## YBO₃ (Cmcm, #63)
r²SCAN results
bulk modulus: 176 GPa
experiment: YBO3 (monoclinic pseudo-vaterite, C2/c): bulk modulus = 164 GPa (high-pressure powder XRD)